Li5V(PO4)2F2 (P21/c): calculated and measured properties

Volume
- calculated, r2SCAN+U: 9.84 Å³/atom
- expt.: 9.89 Å³/atom (150 K, diffraction)